Calculated properties

Formula & Space group & Case & measured & Functional & Ionization potential (IP) [eV] \\
\hline
(001)-oriented orthorhombic BaNCOI surface & Pnma & 5.9 Å film & - & TM & 6.47 \\
monoclinic TaNbO$_{5}$ (tantalum niobium oxide) & P2$_{1}$/m & (010)-oriented surface, 3.8 Å film & - & r²SCAN & 7.06 \\
SnTaNbO6 & Cm & (010) surface, 3.8 Å film & - & HSEsol & 7.11 \\
hematite (iron sesquioxide) & - & (11-20)-oriented surface, 4.7 Å film & Fe2O3 (hematite (alpha, corundum type), R-3c): ionisation energy 6.6 eV (film, photoelectron spectroscopy) & HSEsol & 6.27 \\